Compound, Symmetry, System, Theory, Remark, Result, observed
Ca3Lu2Ge5, Pbcm, -, r2SCAN, -, formation enthalpy -0.78 eV per atom, -
hexagonal yttrium oxysulfide, -, -, r2SCAN+rVV10, -, density 4.93 g/cm^3; energy above the convex hull of competing phases -111 meV/atom; cohesive energy E_c 7.06 eV per atom, density 4.86 g/cm³
Ca6RuO8, Fm-3m, -, r2SCAN, -, net spin moment 0.00 μ_B/atom, -
Fe2P-type Pd2Ge, -, -, r2SCAN, -, formation enthalpy -0.52 eV per atom, -
Ba7Ta6O21, C2/m, -, r2SCAN, -, shear modulus G 51 GPa; modulus of elasticity in tension 135 GPa, -
Ba5Sr3Ca8Si8, "Pm, No. 6", -, "the study of doping limits (r2SCAN+rVV10, against HSE06's band edges)", -, CBM energy minus n-type Fermi-level pinning energy -0.67 eV, -
silicon mononitride (SiN), "Pnnm, No. 58", neutral vacancy on the Si sublattice, r2SCAN, -, change in net spin moment caused by a single vacancy 0.00 μB, -
Ca2AgSi2, "C2/m, No. 12", -, PBEsol, -, density 3.81 g/cm^3; energy above the convex hull of competing phases 9 meV/atom; D(E_F) 0.33 per eV per atom, -
Sr2ScAsO6, "Fm-3m, No. 225", "ion: H, by: interstitial, directions: 3", a learned potential (on structures that it relaxed and DFT didn't), -, MLIP hydrogen interstitial migration energy for three-dimensional diffusion 0.57 eV, -
Li3Sb(OH)6Cl2, "P63mc, No. 186", (10-10)-oriented surface, r2SCAN+rVV10, -, surface energy 0.38 J/m², -
KSc(CO3)2, "R-3, No. 148", -, r2SCAN, -, formation enthalpy -2.27 eV per atom, -
Cs4Nb4Mo3O14, "P-6, No. 174", H interstitial defect, the study of a defect in HSE06 (with r2SCAN's lattice and size correction), -, "HSE06 donor ionization energy 1.42 eV; HSE06 defect acceptor level above the VBM 0.29 eV; HSE06 ionization energy of the deepest defect level, measured from the nearer band edge 0.29 eV; formation energy of interstitial H⁺ at the valence band maximum (HSE06, relative to H2 gas) 2.12 eV", -
Ca2BeAs2, "Ibam, No. 72", -, r2SCAN+rVV10, -, density 3.68 g/cm^3; energy above the convex hull of competing phases -53 meV/atom; cohesive energy E_c 4.02 eV per atom, -
Hg7Zn8MnSe8S8, R3m, -, r2SCAN+rVV10, -, net spin moment 0.00 μ_B/atom, -
Fe3Pd5, Cmmm, (221) surface, r2SCAN, -, E_vac − E_F 4.72 eV, -
As4S3, Pnma, (210) surface, r2SCAN+rVV10, -, surface energy 0.17 J/m², -
OsGa2, "Fddd, No. 70", -, r2SCAN, -, density 12.91 g/cm^3; energy above the convex hull of competing phases 60 meV/atom; cohesive energy E_c 4.80 eV per atom, -
Ga3BN4, "Cm, No. 8", -, HSE06, -, theoretical lowest direct bandgap 3.64 eV, -
CaBiReO6, P-421m, -, r2SCAN, -, net spin moment 0.00 μ_B/atom, -
Y2MgBe2Si2O10, P21/c, -, r2SCAN, -, density 4.16 g/cm^3; energy above the convex hull of competing phases -18 meV/atom; cohesive energy E_c 6.61 eV per atom, -
Sr5V3O13, "P63/m, No. 176", -, r2SCANh, -, volume 15.4 Å³ per atom, -
Ca5MgWO6F6, "P1, No. 1", (110)-oriented surface, r2SCAN, perhaps lowered by a distortion, surface energy 0.73 J/m², -
GeSe2, Fdd2, -, "r2SCAN+rVV10, without spin-orbit coupling, averaged at 300 K, over all directions", -, average hole effective mass 5.47 m₀, -
La3Cu3Sb4, I-43d, -, r2SCAN+rVV10, -, density 7.62 g/cm^3; energy above the convex hull of competing phases -16 meV/atom; cohesive energy E_c 4.57 eV per atom, -
Mn2Ni3Si, "P63/mmc, No. 194", (11-21)-oriented surface, r2SCAN, -, surface energy 2.31 J/m², -
ZnInO(PO4), P212121, -, r2SCAN+rVV10, -, volume 11.9 Å³ per atom, -
Zn7GeF16, "Pm, No. 6", -, "derived from HSE06, and from the study of self-trapping (r2SCAN+rVV10, with the carrier's self-interaction removed), with any spin-orbit correction", -, theoretical separation of the self-trapped hole level from the CBM (any SOC correction included in the gap) 1.30 eV, -
Sc11Ni8Bi11, "C2, No. 5", (010)-oriented surface, RPBE, -, RPBE adsorption energy of C 2.51 eV, -
Ta4SiTe4, "Pbam, No. 55", -, r2SCAN, -, volume 27.9 Å³ per atom, volume 25.67 Å³/atom (diffraction)
La3IrO6, "P21/c, No. 14", -, HSE06, -, theoretical energy gap 3.38 eV, -
TiSi5O12, P2, -, r2SCAN+U, -, net spin moment 0.00 μ_B/atom, -
Cu2CdSiTeS3, "Cm, No. 8", -, r2SCANh, -, theoretical lowest direct bandgap 1.76 eV; theoretical band gap including spin-orbit coupling 1.67 eV; density 4.83 g/cm^3; energy above the convex hull of competing phases 52 meV/atom, -